formula & symmetry & system & theory & result & experimental value \\
\hline
C$_{16}$H$_{8}$N$_{2}$ & No. 2 & under 2 GPa pressure & DD-r²SCANH & calculated direct band gap 2.671 eV & - \\
bismuth niobate & No. 2 & - & r²SCAN0 & calculated direct band gap 4.792 eV & band gap = 3.36 eV (powder, diffuse reflectance) \\
AgCuAl$_{2}$S$_{4}$ & No. 121 & under 20 GPa pressure & DFT-HSE06 & calculated direct band gap 3.401 eV; hole effective mass (harmonic mean over directions) 0.567 m0 & - \\
Mg3Zn3S4Se2 & P3m1 & +1% uniaxial strain along [1-100] & r²SCAN50 & calculated direct band gap 5.672 eV & - \\